Computed values

crystal & symmetry & experimental value & functional & result \\
\hline
orthorhombic Ag1 F7 V1 & Imma & - & r2SCAN+U & density 3.44 g/cm³ \\
triclinic Co1 Mn2 O6 Ta1 & P1 & - & r²SCAN & largest atomic moment 3.94 μB; magnetisation 0.64 T; lead of parallel spins over the best other order -65 meV per magnetic atom \\
CrNbO4 & Cmmm & - & r2SCAN+rVV10 & net moment 0.00 μB per atom \\
orthorhombic K1 Mo2 O5 & Cmmm & - & r2SCAN+U & net moment 0.00 μB per atom \\
orthorhombic Cl2 Co2 O5 Sr3 & Ccce & - & r2SCAN+U+rVV10 & density 4.85 g/cm³ \\
cubic In1 Ir2 Y1 & Fm-3m & - & r²SCAN & volume 18.2 Å³ per atom \\
tetragonal Fe2 Hf1 P1 & I4/mmm & - & r²SCAN & calculated band gap 0.00 eV \\
rhombohedral Ac2 Ni1 O6 Pd1 & R-3 & - & r2SCAN+U & density 9.29 g/cm³; energy above competing phases -51 meV/atom \\
rhombohedral Bi1 F6 Tl1 & R-3 & - & r²SCAN & net moment 0.00 μB per atom \\
trigonal Ir2 Li3 Si6 & P3m1 & - & r²SCAN & density 5.68 g/cm³; energy above competing phases 119 meV/atom; cohesive energy 4.65 eV/atom; states at Fermi level 0.33 per eV per atom \\
CsCdSb & P63/mmc & - & r²SCAN & density 4.97 g/cm³; energy above competing phases -70 meV/atom; cohesive energy 1.97 eV/atom \\
beta-Li5AlO4 & - & volume 9.35 Å³/atom (diffraction) & HSE & volume 9.2 Å³ per atom \\